Simulation summary

According to r2SCAN+D4, Br3Nb2Te [P-1, #2] has a calculated E_gap of 0.6 eV.

Measurements on N2SiSr (P21/c) find a band gap of 4.2 eV (powder, diffuse reflectance). According to hybrid DFT (HSE06), N2SiSr [I-42d, #122] has a calculated E_gap of 4.6 eV.